At the DFT-PBEsol level, w-BN (-1% (112̄0) biaxial strain) shows a lattice parameter a of 2.525 Å, a lattice parameter c of 4.163 Å, a mass density of 3.564 g/cm3, an average distance from each atom to its closest neighbor of 1.547 Å, a minimum first-shell distance around B of 1.547 Å and a largest B–ligand distance in the first coordination shell of 1.559 Å. As measured, unstrained BN (wurtzite (B4), P63mc) has a = 2.55, c = 4.215 Å (X-ray powder diffraction). As measured, unstrained BN (wurtzite, P63mc) has a density of 3.48 g/cm³ (300 K). According to DFT-PBEsol, double perovskite Cs₂CuBiCl₆ (pressure: 8 GPa) has a hole effective mass (harmonic mean over directions) of 0.340 mₑ. According to DFT-PBEsol, Sc₂InAl₃Mg₃O₁₂ (space group Cm, No. 8) (+0.5% (001) biaxial strain) has an E_strain of 0.409 meV per atom and a ⟨σ_∥⟩ (tension positive) of 1.434 GPa. According to DFT-PBEsol, Sn2LaTaO6 (space group C2/m) has an atomic volume of 15 Å³/atom. At the AM05 level, L10 FeNi (space group P4/mmm, No. 123) (+2% equibiaxial strain in (001), other strain components zero) shows an average DOS within approximately ±0.2 eV of the Fermi level of 0.652 states/eV per atom, a Fermi-surface average of v_F of 4.596 10⁵ m/s, a spin polarization near E_F of -43.55 %, a highest spin magnetic moment among all atomic sites of 2.623 Bohr magnetons, an E_strain of 11.25 meV per atom and a ⟨σ_∥⟩ (tension positive) of 8.094 GPa. Measurements on unstrained Fe0.5Ni0.5 (alloy, Fm-3m) find an ordered moment of 2.54 μB (single crystal, for Fe, 300 K, disordered, neutron scattering). According to r2SCAN+D3(BJ), Ga₂AlPAs₂ (space group I4̄m2, No. 119) (-1.2% (100) biaxial strain) has a hole effective mass (harmonic mean over directions) of 0.236 mₑ, an E_strain of 3.586 meV per atom and a ⟨σ_∥⟩ (tension positive) of -2.178 GPa. At the DFT-PBEsol level, Zr₂CSn MAX phase (-1.5% (0001) biaxial strain) shows an average DOS within approximately ±0.2 eV of the Fermi level of 0.393 states/eV per atom, an E_strain of 5.713 meV per atom and a ⟨σ_∥⟩ (tension positive) of -3.604 GPa. At the DFT-PBEsol level, Pb2TeS5 (space group C2/c) shows a hole effective mass (harmonic mean over directions) of 0.415 mₑ. According to DFT-PBE, ordered MgTe₀.₂₅Se₀.₇₅ (space group R3m, No. 160) (-3% equibiaxial strain in (0001), other strain components zero) has a hole effective mass (harmonic mean over directions) of 0.475 mₑ, an E_strain of 16.55 meV per atom and a ⟨σ_∥⟩ (tension positive) of -3.268 GPa. According to DFT-PBE, Li₂PtC₂ (space group P3̄m1, No. 164) (uniaxially strained by +0.5% along [112̄0]) has an atomic volume of 14 Å³/atom. At the DFT (r2SCAN) level, ZrWSi₂ (space group Pmmm, No. 47) shows a lattice parameter a of 3.536 Å, a cell parameter along the b axis of 3.895 Å, a lattice parameter c of 4.653 Å, a mass density of 8.583 g/cm3, an average distance from each atom to its closest neighbor of 2.630 Å and a minimum first-shell distance around Si of 2.630 Å. At the non-SCC DFTB (tight binding) level, 21R-SiC shows an atomic volume of 11 Å³/atom. As measured, SiC (P3m1) has a volume of 10.35 Å³/atom (diffraction). According to DFT (r2SCAN), Mg2Cu4S3Se3 (space group P3m1) has a mass density of 4.310 g/cm3, an average distance from each atom to its closest neighbor of 2.330 Å, a lattice parameter a of 3.855 Å, a lattice parameter c of 19.03 Å and a ⟨d⟩ from the Cu site to its 4 NNs of 2.318 Å. At the DFT-PBEsol level, SrSnCrNbO₆ (space group F4̄3m, No. 216) (remark: not the ground state) shows a magnetization M of 0.3 μB/atom. At the r2SCAN+rVV10 level, SbNbS₄ (space group P6̄m2, No. 187) shows an average DOS within approximately ±0.2 eV of the Fermi level of 0.637 states/eV per atom. At the HSE06@PBE level, Mg₅CdO₆ (space group Cmmm, No. 65) (pressure: 5 GPa) shows a computed bandgap of 3.3 eV.